Simulation summary

CaZnCl₄, nanosheet, under an in-plane biaxial strain of +3% by PET-OMat-S (machine-learned potential) => strain energy per atom 8.958 meV atom⁻¹, mean normal membrane stress (tension positive) 1.052 N/m
SrAgCrF7 (space group C2) by PBE+U => E_form -2.88 eV per atom
ScBN2 (space group R-3m) by DFT-PBEsol (remark: doubtful: the cell is unstable against strain in DFT) => elastic tensor component C11 273.8 GPa, elastic tensor component C12 365.1 GPa, elastic tensor component C13 130.0 GPa, elastic tensor component C33 556.6 GPa, elastic tensor component C44 -12.21 GPa
ordered Sn₀.₈Ge₀.₂S₀.₆Te₀.₄ (space group R3m), (0001) in-plane biaxial strain of +1%, no out-of-plane cell relaxation by DFT-PBE => strain energy per atom 1.653 meV atom⁻¹, mean biaxial stress (tension positive) 0.960 GPa
MnNiAlSn (space group F-43m), same cell size and shape as MnNiGaSn by PW91 => total magnetic moment per atom 0.95 μB/atom
Sr₂ZrSi₂O₈ (space group P4bm) by DFT-PBE => average volume per atom 14.9 Å³ per atom
InPbSi (space group P6₃/mmc), at 1 GPa by DFT-r2SCAN => relative change in volume ΔV/V0 -1.857 %
V₂MoRu (space group Fm-3m) by DFT-PBEsol => frequency of the lowest Γ-point optical mode (negative values denote imaginary frequencies) 200.9 1/cm
Fe₂AsI, nanosheet by DFT-PBE => a 3.647 Å, mean nearest-neighbour distance 2.513 Å, vertical distance between the top and bottom atoms 3.674 Å, shortest center-to-vertex distance in the I coordination polyhedron 2.755 Å, maximum first-shell I–neighbour separation r_max 2.755 Å
ordered Mo₅Ge₁.₅Si₁.₅ (space group Fmm2), uniaxial strain ∥ [100]: -2.4% by revTPSS => DOS near EF (about ±0.4 eV) 0.655 states/eV per atom
MgZn₂N₂ (space group P-3m1) by DFT-PBE => mass density 5.396 g/cm^3, mean nearest-neighbour distance 2.104 Å, a 3.342 Å, unit cell dimension c 5.825 Å, average distance from the Mg site to its 6 nearest neighbors 2.352 Å
SiO2 (space group P6222), +3% biaxial strain in the (10-10) plane by MACE-MPA-0 (machine-learned potential) => average volume per atom 14.4 Å³ per atom; vs lab value: unstrained SiO2 (P6222): volume = 13.23 Å³/atom (diffraction)